DFT results

formula  space group  system  experimental value  method  remark  result
Sr2GaTaO6  I4/m  -  -  HSE06@PBE  -  calculated minimum direct band gap 6.051 eV
ScGaN2  P3m1  -  -  PBEsol  -  cell parameter a 3.359 angstrom; cell parameter along the c axis 5.221 angstrom; crystallographic density Dx 4.646 g/cc; ⟨dNN⟩ 1.984 angstrom; min. Ga–1NN distance 1.945 angstrom; first-shell Ga bond distance (max.) 2.013 angstrom
tetragonal PtS  -  -2.25% uniaxial deformation along [001]  unstrained PtS (P42/mmc): volume = 18.36 Å³/atom (diffraction)  GFN1-xTB (tight binding)  doubtful: it relaxed to a cell whose proportions differ from the given one's by over 8%  cell volume per atom 18.7 Å³ per atom
SrAl2Ge2  P-3m1  -  -  PBEsol  doubtful  bulk resistivity at room temperature 69.3 μΩ·cm
zincblende SiGe  -  -  -  PET-OMAD-S (machine-learned potential)  -  G_Hill 46.46 GPa; polycrystalline Young's modulus (Hill) 115.9 GPa; highest Γ-point phonon frequency of the simulation cell 402.7 1/cm; ΔE_mix vs. Fd-3m Ge and Fd-3m Si 11.05 meV/atom; VRH Poisson's ratio 0.248; polycrystalline longitudinal sound velocity 5.928 km/s
galena (PbS)  -  under biaxial strain of +2.4% in the (001) plane  unstrained PbS (Fm-3m): band gap = 0.42 eV (300 K)  r2SCAN  -  calculated bandgap 0.82 eV
2H-SnS2  -  under 1.5 GPa pressure  SnS2 (P-3m1): band gap = 2.1 eV (n-type)  LDA (VWN)  -  calculated bandgap 0.83 eV
B2 MgAg  -  under biaxial strain of +3% in the (001) plane  unstrained MgAg (Pm-3m): volume = 18.16 Å³/atom (diffraction)  EAM (force field)  -  cell volume per atom 19.7 Å³ per atom